[r2SCAN+rVV10] hexagonal CuGeI3 (#182): calculated bandgap = 1.16 eV
[DFT (r2SCAN)] tetragonal ZnGa2SiN4 (#121): heat of formation = -0.80 eV atom⁻¹
[r2SCAN+rVV10] Cs2TlBiF6 (Fm-3m): mass per unit volume = 5.76 g/cm3, decomposition energy (negative if stable) = 41 meV atom⁻¹, energy of cohesion = 3.81 eV atom⁻¹
[DFT (r2SCAN)] TbPO4 (P21/c): V/N = 11.4 Å³ per atom; vs experiment: TbPO4 (I41/amd): volume 12.19 Å³/atom (diffraction)